Simulation summary

MgFeO2 [Pmma], neutral Fe vacancy, Fe-rich; r2SCAN+U; energy of formation 0.8 eV
La₃SnN [P6₃/mmc, hexagonal]; r2SCAN; largest atomic magnetic moment 0.13 μB; magnetization 0.12 T; abs(P(EF)) 29 %
MnAs [P4/nmm, tetragonal]; r2SCAN; bulk elastic modulus 24 GPa; vs experimental value: MnAs (P63/mmc): bulk modulus 28.8 GPa (single crystal, Reuss value from compliances measured by Dörfler and Bärner)
Y₁₆CuSi₁₁ [P4̄, tetragonal]; r2SCAN; ρ_calc 4.39 g cm⁻³; energy relative to competing phases 47 meV/atom; crystal binding energy relative to isolated atoms 5.08 eV/atom; density of states at the Fermi energy 0.25 per eV per atom
ZnBeSe₂ [Pca2₁, orthorhombic]; r2SCAN; magnetization M 0.0 Bohr magnetons per atom
Zn₄Ga₆O₁₂S [I4̄3m, cubic]; r2SCAN; enthalpy of formation -1.9 eV/atom
GeSbTe₃ [R3̄, rhombohedral]; r2SCAN+rVV10; modulus of rigidity (G) 15 GPa; Young's modulus 37 GPa
MnFe₃As₈ [P2/m, monoclinic]; r2SCAN; largest atomic magnetic moment 3.04 μB; magnetization 0.00 T; abs(P(EF)) 0.00 %; energy of the lowest non-ferromagnetic order relative to the ferromagnetic state -40 meV per magnetic atom
YCu₂ScTeSe₃ [Pm, monoclinic]; HSE06; V/N 24 A^3/atom
Zn₁₅PbSn₈Si₈P₃₂ [P4̄, tetragonal]; r2SCANh; magnetization M 0.0 Bohr magnetons per atom
CsTi₁₅B₂₄Sb₆ [P3̄1m, trigonal]; r2SCAN+rVV10; modulus of rigidity (G) 54 GPa; Young's modulus 138 GPa
BiTa₃Nb₁₅Sb₁₀Te₃₁ [P3m1, trigonal]; r2SCAN+rVV10; magnetization M 0.0 Bohr magnetons per atom
Ir₅Si₃ [R3̄m, rhombohedral]; MS2; magnetization M 0.0 Bohr magnetons per atom
Ag₂FeSnSe₄ [Pmn2₁, orthorhombic]; r2SCAN+rVV10; flatness of the crystal's equilibrium form 1.49; area fraction of the dominant facet family in the Wulff shape 26 %; area-averaged γ of the equilibrium crystal shape (ECS) 0.41 J/m²
CaMgAl₂Si₂N₆ [Pc, monoclinic]; HSE06; K_HSE06 188 GPa; shear modulus (HSE06) 109 GPa; modulus of elasticity (HSE06) 274 GPa
GeS₂ [I4̄2d, tetragonal]; r2SCAN; r2SCAN electronic dielectric constant 5.32
Y2(CN2)NCl [Cmmm]; r2SCAN; energy of the self-trapped hole level above the valence band maximum 0.96 eV; STH binding energy 0.18 eV
LiBaMgRuSi [P4/nmm, tetragonal]; r2SCAN; modulus of rigidity (G) 24 GPa; Young's modulus 61 GPa
BaPdPtIn₂ [P4/nmm, tetragonal], (112) surface plane; r2SCAN; work function φ 3.4 eV
RhCuGa2 [P4222]; r2SCAN+rVV10; bulk elastic modulus 173 GPa
GeTeSe [I2₁2₁2₁, orthorhombic]; HSE06; calculated band gap 1.3 eV
RbPt₂IrSe₆ [P6₃/mcm, hexagonal]; r2SCAN+rVV10; calculated band gap 1.3 eV
BeGa₂SiN₄ [I4̄2m, tetragonal], (110) surface plane; r2SCAN; E_surf 2.3 J/m²
CuInSe₂ [Pna2₁, orthorhombic]; r2SCAN+rVV10; modulus of rigidity (G) 23 GPa; Young's modulus 60 GPa; vs experimental value: CuInSe2 (I-42d): shear modulus 21.81 GPa (polycrystal, 295 K, from pulse-echo speeds of sound); CuInSe2 (chalcopyrite, I-42d): Young's modulus 68.8 GPa (ultrasound)
Ta₃Os [Pm3̄n, cubic]; r2SCAN; bulk elastic modulus 262 GPa
Zn₈Ge₃SiO₁₆ [P2, monoclinic]; r2SCAN; modulus of rigidity (G) 81 GPa; Young's modulus 212 GPa
WSiO5 [P4/n]; r2SCAN+U+rVV10; bulk elastic modulus 64 GPa
V₄CoNi₃Cu₄ [P2/m, monoclinic]; r2SCAN (remark: the magnetic order is undecided); largest atomic magnetic moment 0.63 μB; magnetization 0.00 T; abs(P(EF)) 0.00 %; energy of the lowest non-ferromagnetic order relative to the ferromagnetic state -4 meV per magnetic atom
Cs2CaZrO4 [P2/c]; r2SCAN+rVV10; magnetization M 0.0 Bohr magnetons per atom
YScO₃ [Pnma, orthorhombic], (112) surface plane, against: SiC; band alignment (HSE06, as a correction to r2SCAN); conduction-band discontinuity ΔEC relative to cubic SiC at the HSE06 level 3.28 eV; Ev(cubic SiC) − Ev at the HSE06 level 0.87 eV; lowest carrier injection barrier from cubic-phase SiC calculated with HSE06 for the lowest-energy facet 0.87 eV
Cd₁₆Zn₁₆OTe₃₁ [Cmm2, orthorhombic]; HSEsol; V/N 30 A^3/atom
Y₂AlO₄I [Pbcm, orthorhombic]; r2SCAN+rVV10; modulus of rigidity (G) 62 GPa; Young's modulus 159 GPa